Compound; Space group; System; Functional; Remark; Result; observed
LiNb₂O₆Rb; R3; -; DFT (r2SCAN); doubtful: it includes the strain energy of another functional's geometry; E_f -2.78 eV per atom; -
As₄Mo₃Ta; P6̄m2; -; DFT (PBEsol); -; E_f -0.36 eV per atom; -
SiTi; Cmmm; -; rSCAN; -; density of states N(E) averaged over approximately E_F ± 0.2 eV 0.542 states/eV per atom; -
Zn2SeTe; P3m1; -1% biaxial strain in the (11-20) plane; DFT (PBEsol); -; atomic volume 24.7 A^3/atom; -
rutile TiO2; P42/mnm; -; PET-OMat-S (machine-learned potential); -; "polycrystalline shear modulus in the Voigt-Reuss-Hill approximation 111.0 GPa; polycrystalline Young's modulus (Hill) 283.1 GPa; elastic stiffness c11 263.3 GPa; elastic stiffness c12 168.0 GPa; elastic stiffness c13 151.2 GPa; elastic stiffness c33 466.8 GPa"; shear modulus = 111 GPa (rutile), Young's modulus = 284.2 GPa (density 4250 kg/m3, read from graph), C11 = 269 GPa (rutile, 298 K), C12 = 176.6 GPa (rutile), C13 = 149 GPa (rutile, single crystal, 293 K), C33 = 484 GPa (single crystal, 300 K)
C₂Gd₂Ir₅Ni; P4/mbm; -; PBE+U; -; largest local spin magnetic moment μ_spin 6.880 μB; -
cubic O₃SrTi; -; under 8 GPa pressure; DFT (r2SCAN); -; atomic volume 11.5 A^3/atom; O3SrTi (Pm-3m) at ambient pressure: volume = 11.85 Å³/atom (diffraction)
ordered Mg₀.₅Zn₀.₅F₂; I4₁/amd; -; DFT (PBE); -; "unit-cell parameter a 5.037 Å; c-axis lattice parameter 10.07 Å; density 4.306 g cm⁻³; avg. NN distance r_NN 2.172 Å"; -
Al₂O₂Se; I4/mmm; -; RPBE; -; density of states N(E) averaged over approximately E_F ± 0.2 eV 0.146 states/eV per atom; -
O₄SiZr; Imm2; -; DFT (PBE); -; E_f -2.95 eV per atom; O4SiZr (zircon, I41/amd): formation enthalpy = -2033.4 kJ/mol (298 K)
Ru5Si3; Pbam; +0.8% biaxial strain in the (001) plane; DFT (PBEsol); -; atomic volume 12.9 A^3/atom; -
CdS; P6₃mc; using the CdSe cell parameters; HSE06@PBE; -; calculated min. direct gap 1.764 eV; unstrained CdS (hexagonal, P63mc): band gap = 2.42 eV